Calculated properties

DFT (r2SCAN) predicts that the (111) surface of fluorite CdF2 (Fm-3m) (6.2 Å film) has a calculated smallest direct gap of 4.241 eV. In experiments on bulk CdF2 (Fm-3m), the smallest direct gap is 8.4 eV.
DFT (r2SCAN) predicts that ordered Al0.5Ga0.5P0.25As0.5Sb0.25 (P2) has a hole mass (harmonic mean over directions) of 0.187 m_e, a shear modulus (Hill average) of 43.70 GPa, a Young's modulus (Hill average) of 108.8 GPa, a highest zone-centre vibration of the computed cell of 391.6 cm⁻¹, an energy of mixing from Ga4PAs2Sb and Al4PAs2Sb in the P-42m structure of 3.627 meV/atom and a Poisson's ratio (Hill average) of 0.244.